Computed values

* cubic molybdic anhydride: PBE (remark: without LO-TO splitting) highest optical phonon frequency at Γ 518 1/cm; vs experimental value: MoO3 (orthorhombic alpha, Pnma): highest zone-centre phonon = 996 cm⁻¹ (300 K, micro-Raman)
* trigonal SnAl₂ in P3̄m1, trigonal: PBEsol (remark: without LO-TO splitting) highest optical phonon frequency at Γ 284 1/cm
* MgSnO2 in P4mm: rev-vdW-DF2 lattice constant a 3.930 Å, c lattice constant 13.64 Å, density 4.138 g/cm³, average nearest-neighbor distance ⟨dNN⟩ 2.102 Å
* hexagonal HfNb₂Mo₃N₆ in P6̄m2, hexagonal, P-6m2 order with 0% unlike pairs: PET-OMAD-S (machine-learned potential) volume per atom 10 Å^3/atom
* trigonal ReNbTe₄ in P3m1, trigonal: LDA electronic density of states near the Fermi level (within about 0.2 eV) 0.812 states/eV per atom, spin polarisation of the electronic states near the Fermi level 24.69 %, maximum atom-resolved spin moment 0.638 μ_B
* trigonal Sb₂AlAs₃ in P3m1, trigonal: RPBE (remark: doubtful: it relaxed to a cell whose proportions differ from the given one's by over 8%) effective mass of electrons 0.16 mₑ
* stannite-type Cu₂HgSnSe₄: PBE lattice constant a 5.940 Å, c lattice constant 11.62 Å, density 6.174 g/cm³, average nearest-neighbor distance ⟨dNN⟩ 2.502 Å, distance from mercury to the closest atom in its first coordination shell 2.721 Å, distance from Hg to its farthest first-shell neighbor 2.721 Å; vs experimental value: a = 5.814 Å (tetragonal), density = 6.514 g/cm³ (tetragonal, calculated from X-ray lattice parameters)
* trigonal SiH in P3̄m1, trigonal: rev-vdW-DF2 lowest Γ-point phonon frequency excluding acoustic modes (imaginary reported as negative) 384.2 1/cm
* diantimony triselenide, two-dimensional structure, +2% biaxial strain in its plane: MS2 electron affinity 4.6 eV
* trigonal strontium cerium oxide in P3m1, trigonal, -1.5% biaxial strain in the (0001) plane: r2SCAN volume per atom 15 Å^3/atom
* orthorhombic TaNbSe₅ in Cmcm, orthorhombic, at 3 GPa: PBE electronic density of states near the Fermi level (within about 0.4 eV) 0.481 states/eV per atom
* orthorhombic sodium nitrite in Imm2, orthorhombic, +0.8% uniaxial strain along [001]: HSE06@PBE calculated band gap 4.4 eV; vs experimental value: unstrained NaNO2 (Imm2): optical gap = 3.14 eV (293.15 K, optical absorption edge)
* Nb3Ru6Co2Ni in Pmm2, at 8 GPa: PET-OMat-S (machine-learned potential) volume per atom 14 Å^3/atom
* rhombohedral Hf₂Nb₃N₅ in R3̄m, rhombohedral: PET-MAD-S 1.6 (machine-learned potential) bulk elastic modulus 231 GPa
* cubic W₆Ni₆C in Fd3̄m, cubic: PBE volume per atom 12 Å^3/atom
* trigonal WSTe in P3̄m1, trigonal: PBE+D3(BJ) density 9.204 g/cm³, average nearest-neighbor distance ⟨dNN⟩ 2.522 Å, lattice constant a 3.321 Å, c lattice constant 12.98 Å, average distance from the W site to its 6 nearest neighbors 2.570 Å
* tetragonal Ca₂MoFeSi₂ in P4̄m2, tetragonal: SevenNet-0 (machine-learned potential) lowest Γ-point phonon frequency excluding acoustic modes (imaginary reported as negative) 117.4 1/cm
* Ba2CoSe2O6Cl2 in Pnnm: MACE-MPA-0 (machine-learned potential) volume per atom 19 Å^3/atom; vs experimental value: volume = 17.72 Å³/atom (293 K, diffraction)
* wurtzite cadmium(II) telluride: PBEsol E_f -0.4 eV atom⁻¹; vs experimental value: CdTe (F-43m): formation enthalpy = -92.5 kJ/mol, or -0.479 eV/atom (single crystal, 298 K)
* Ti5SiN8 in F-43m: PBE volume per atom 11 Å^3/atom
* Zn2SSe in R3m, +2.4% uniaxial strain along [0001]: PW91 energy relative to the unstrained structure 3.925 meV/atom, uniaxial normal stress (compression negative) 2.458 GPa
* orthorhombic ScMnNi₂P₂ in Pmn2₁, orthorhombic, +3% biaxial strain in the (001) plane, other dimensions held: PBEsol net magnetization 0.6 μ_B/atom
* AlVSe4 in I-4, +2.4% biaxial strain in the (001) plane: PBEsol volume per atom 26 Å^3/atom
* orthorhombic FeCoPtNi in Pmmm, orthorhombic, +2% uniaxial strain along [010]: PBEsol lattice constant a 3.553 Å, b-axis lattice constant 3.679 Å, c lattice constant 3.664 Å, density 12.78 g/cm³, average nearest-neighbor distance ⟨dNN⟩ 2.552 Å, distance from cobalt to the closest atom in its first coordination shell 2.552 Å